compound	symmetry	case	functional	remark	ω_max(Γ) [cm^-1]	experimental value
Hf-Fe-Ni compound Hf4FeNi	P4/mmm, No. 123	-	PET-OMat-S (machine-learned potential)	without LO-TO splitting	176	-
Zr4CN3	R-3m	+4.5% shear strain between [0001] and [1-100]	PET-MAD-S 1.6 (machine-learned potential)	without LO-TO splitting	577	-
yttrium scandium aluminum nitride (Y2Sc2AlN5)	R3m, No. 160	-	HSE06	without LO-TO splitting	686	-
GaAl3N3As	Cm, No. 8	at 4 GPa	r2SCAN	without LO-TO splitting	666	-
AlB2-type ZrB2	P6/mmm	+3% shear strain between [0001] and [1-100]	HISS	without LO-TO splitting	828	-
TaRuCo	P63/mmc	+3% uniaxial strain along [0001]	HSE06	without LO-TO splitting	272	-
infinite-layer CaCuO2	-	-	SOGGA	without LO-TO splitting	608	CaCuO2 (infinite-layer, P4/mmm): highest zone-centre phonon = 573 cm⁻¹ (film, 300 K, infrared reflectivity)
VNO2F6	Cmmm, No. 65	at 4 GPa	HSE06+D3(BJ)	without LO-TO splitting	2540	-
cadmium zinc telluride (Cd3Zn2Te5)	R3m, No. 160	uniaxial strain ε = +1.5% along [11-20]	Stillinger-Weber (force field)	without LO-TO splitting	265	-
beryllium gallium aluminum telluride (BeGaAlTe4)	I-4, No. 82	-	PET-MAD-S 1.6+D3(BJ) (machine-learned potential)	without LO-TO splitting	449	-
NbTi3Sb2P2	P3m1, No. 156	uniaxial strain ε = +1.5% along [0001]	PET-OMat-S (machine-learned potential)	without LO-TO splitting	407	-
NaGeO6I	P312	-	PBEsol	without LO-TO splitting	691	-
wurtzite-stannite MgCu2SiSe4	-	uniaxial strain ε = +2.4% along [010]	r2SCAN	without LO-TO splitting	408	-
gamma′-Ni3Al	Pm-3m	+1.6% biaxial strain in the (001) plane, other dimensions held	EAM (force field)	without LO-TO splitting	364	-
lithium zinc scandium selenide (LiZn2ScSe4)	I-42m, No. 121	-	r2SCAN	without LO-TO splitting	349	-
Ba-La-Zn compound BaLa2Zn3	P4/mmm, No. 123	-	PBEsol	without LO-TO splitting	122	-
Mg-In-Al compound Mg5InAl	P4/mmm, No. 123	-	SevenNet-0 (machine-learned potential)	without LO-TO splitting	248	-
VZr2S3Se3	P3m1	-	rVV10	without LO-TO splitting	323	-
Ti-Cu-Ga compound TiCu2Ga	P4/mmm, No. 123	-	SevenNet-l3i5 (machine-learned potential)	without LO-TO splitting	240	-
Hg2Zn4S3Se3	P3m1, No. 156	uniaxial strain ε = -2% along [0001]	r2SCAN	without LO-TO splitting	338	-
iron cobalt aluminum carbide (FeCo2AlC)	P4/mmm, No. 123	biaxially strained by -1% in the (100) plane	MACE-MPA-0 (machine-learned potential)	without LO-TO splitting	629	-
Au-Sn compound Au5Sn	R32, No. 155	at 20 GPa	HISS	without LO-TO splitting	181	-
Ti-Ag-Ga compound Ti3Ag2Ga	P4/mmm, No. 123	-	PET-OMAD-S (machine-learned potential)	without LO-TO splitting	261	-
Ti3Se2Te4	P-3m1, No. 164	-	rVV10	without LO-TO splitting	269	-
Hf3CO2	Immm, No. 71	-	PBEsol	without LO-TO splitting	700	-
Ir-In-Al compound Ir3In2Al	P4/mmm, No. 123	biaxially strained by +2.4% in the (001) plane	r2SCAN	without LO-TO splitting	348	-
Ti4Ni4In2BiSb	I-4	-1.5% biaxial strain in the (001) plane, other dimensions held	HSEsol	without LO-TO splitting	293	-
Nb-Ta compound Nb2Ta	C2/m, No. 12	-	PBEsol	doubtful: it relaxed to a cell whose proportions differ from the given one's by over 8%; without LO-TO splitting	196	-
AgSeO3	P2_1/m, No. 11	biaxially strained by +3% in the (001) plane	PBEsol	without LO-TO splitting	794	-
ZrWNb2N4	P3m1	-	MACE-MPA-0 (machine-learned potential)	without LO-TO splitting	578	-
scandium indium selenide (ScInSe2)	P6_3/mmc, No. 194	biaxially strained by +2% in the (0001) plane	r2SCAN	without LO-TO splitting	281	-
calcium barium telluride (Ca4BaTe5)	I4/mmm, No. 139	at the lattice parameters of Ca4PbTe5	PBEsol	without LO-TO splitting	203	-